Calculated properties

formula  space group  case  observed  method  result
trigonal MgBe2P2  P-3m1  -  a = 3.65, c = 6.222 Å (Guinier X-ray powder diffraction)  DFT-LDA  lattice constant a 3.601 Å; lattice constant c 6.129 Å; density 2.516 g/cm³; mean distance to the nearest neighbour 2.274 Å; shortest distance from Be to its first shell of neighbours 2.182 Å; longest distance from Be to its first shell of neighbours 2.205 Å
LiNbO3-type MgSiO3  -  uniaxial strain ∥ [1-100]: -2.4%  unstrained MgSiO3 (enstatite, Pbca): density = 3.19 g/cm³ (initial density before shock)  DFT (PBEsol)  lattice constant a 4.767 Å; lattice constant c 12.49 Å; density 4.006 g/cm³; mean distance to the nearest neighbour 1.798 Å; shortest distance from Si to its first shell of neighbours 1.748 Å; longest distance from Si to its first shell of neighbours 1.876 Å
monoclinic Fe4CoPtNi4  Pm  +3% isotropic strain within the (001) plane  -  DFT (PBE)  lattice constant a 4.533 Å; lattice constant b 2.656 Å; lattice constant c 10.32 Å; density 9.604 g/cm³; mean distance to the nearest neighbour 2.517 Å; shortest distance from Ni to its first shell of neighbours 2.491 Å
Ga3AlP4  Amm2  +0.75% biaxial strain in the (001) plane  -  DFT (PBEsol)  lattice constant a 3.880 Å; lattice constant b 7.759 Å; lattice constant c 10.81 Å; density 3.674 g/cm³; mean distance to the nearest neighbour 2.363 Å; shortest distance from Al to its first shell of neighbours 2.364 Å
Ta2WReS8  Pmm2  +2% biaxial strain in the (010) plane  -  PBE+D3(BJ)  lattice constant a 3.270 Å; lattice constant b 11.95 Å; lattice constant c 5.671 Å; density 7.405 g/cm³; mean distance to the nearest neighbour 2.424 Å; shortest distance from Ta to its first shell of neighbours 2.452 Å
hexagonal Ga2SeS  P-6m2  under 1 GPa pressure  -  PBE+D3(BJ)  lattice constant a 3.658 Å; lattice constant c 15.40 Å; density 4.659 g/cm³; mean distance to the nearest neighbour 2.397 Å; shortest distance from Se to its first shell of neighbours 2.441 Å; longest distance from Se to its first shell of neighbours 2.441 Å
monoclinic Ba2Pd7Hg3O14  C2/m  uniaxial strain ∥ [001]: -1.2%  -  DFT (PBE)  lattice constant a 10.82 Å; lattice constant b 6.491 Å; lattice constant c 10.84 Å; density 8.047 g/cm³; mean distance to the nearest neighbour 2.091 Å; shortest distance from Hg to its first shell of neighbours 2.024 Å
In2SbBi  R3m  -0.8% biaxial strain in the (0001) plane  -  DFT (PBEsol)  lattice constant a 4.645 Å; lattice constant c 23.05 Å; density 6.483 g/cm³; mean distance to the nearest neighbour 2.841 Å; shortest distance from Bi to its first shell of neighbours 2.873 Å; longest distance from Bi to its first shell of neighbours 2.902 Å